Formula & Space group & System & Method & Result & experiment \\
\hline
MoN$_4$Nb$_3$ & P$\bar{6}$m2 & - & r2SCAN & lowest optical-branch frequency at the BZ center (negative for an imaginary mode) 120.7 1/cm & - \\
barium carbonate (BaCO$_3$) & R3m & under uniaxial strain of +4.5% in the [0001] direction & PBE+D3(BJ) & cell volume per atom 16 Å³/atom & unstrained BaCO3 (Pnma): volume 15.23 Å³/atom (298 K, diffraction) \\